Calculated properties

Crystal & Symmetry & System & Functional & Remark & Average volume per atom [Å³ per atom] & measured \\
\hline
TiCo$_{2}$Si & Fm$\bar{3}$m & - & HSE06 & - & 11.8 & - \\
Zr$_{2}$Nb$_{2}$SnGe & Cmcm & - & HSE06 & - & 19.8 & - \\
SrNiZnGa & R3m & - & BEEF-vdW & - & 22.0 & - \\
NiAs-type magnesium selenide & P6$_{3}$/mmc & ε$_{biax}$ = -0.75% in the (0001) plane & PET-OMAD-S+D3(BJ) (machine-learned potential) & - & 19.3 & - \\
InGa$_{4}$BSb$_{6}$ & P3m1 & - & PET-MAD-S 1.6+D3(BJ) (machine-learned potential) & - & 27.5 & - \\
L12 Co$_{3}$Al & - & - & r2SCAN & - & 11.5 & - \\
Cu$_{3}$Ag & I4/mmm & - & PET-OMAD-S (machine-learned potential) & - & 12.7 & - \\
Ti$_{2}$ZnAl$_{3}$ & R$\bar{3}$m & - & HISS & - & 15.3 & - \\
Cs$_{2}$PoI$_{6}$ & I4/m & ε$_{biax}$ = +4.5% in the (001) plane & PET-MAD-S 1.6 (machine-learned potential) & - & 49.3 & unstrained Cs2PoI6 (Fm-3m): volume 45.52 Å³/atom (diffraction) \\
YbPt$_{2}$Si$_{2}$ & I4/mmm & - & PBEsol & - & 16.9 & - \\
NbCu2 & I4/mmm & - & vdW-DF & - & 14.7 & - \\
ordered Zn$_{0.2}$Cd$_{0.8}$Se & I$\bar{4}$ & - & PET-OMAD-S (machine-learned potential) & - & 26.9 & - \\
SrPtGe$_{3}$ & I4mm & [001] axis strained uniaxially by +3.6% & PBEsol & - & 20.4 & - \\
Ag2SO2 & Fdd2 & - & SevenNet-0 (machine-learned potential) & - & 16.9 & - \\
BeZn$_{2}$STe$_{2}$ & P6$_{3}$mc & ε$_{biax}$ = -3% in the (11$\bar{2}$0) plane & PBEsol & - & 22.2 & - \\
LaYSeP & R3m & - & LDA & - & 24.2 & - \\
ordered W$_{0.5}$Mo$_{0.5}$S$_{2}$ & P$\bar{6}$m2 & [11$\bar{2}$0] axis strained uniaxially by -1% & GFN1-xTB (tight binding) & doubtful: it relaxed to a cell whose proportions differ from the given one's by over 8% & 17.2 & - \\
CaMg$_{5}$P$_{4}$ & P$\bar{3}$m1 & ε$_{biax}$ = +2.4% in the (0001) plane & PBEsol+D3 & - & 20.7 & - \\
InGa$_{3}$As$_{2}$Sb$_{2}$ & Amm2 & 2 GPa & HSE06 & - & 26.4 & - \\
YZr4O9 & P1 & at 5 GPa & r²SCAN+D3(BJ) & - & 11.9 & - \\
CaAg$_{4}$P$_{2}$ & Cmmm & ε$_{biax}$ = -1.6% in the (001) plane & PBEsol & - & 17.4 & - \\
AgPb$_{2}$Br$_{5}$ & C2/c & 1.5 GPa & PBEsol & - & 27.2 & AgPb2Br5 (C2/c) at ambient pressure: volume 29.22 Å³/atom (diffraction) \\
Ba$_{3}$Au$_{2}$Zn$_{2}$As$_{4}$ & P$\bar{3}$m1 & [1$\bar{1}$00] axis strained uniaxially by +1.5% & r²SCAN+D4 & - & 26.2 & - \\
FrRbK2OBr2 & I4mm & - & PBEsol & - & 34.3 & - \\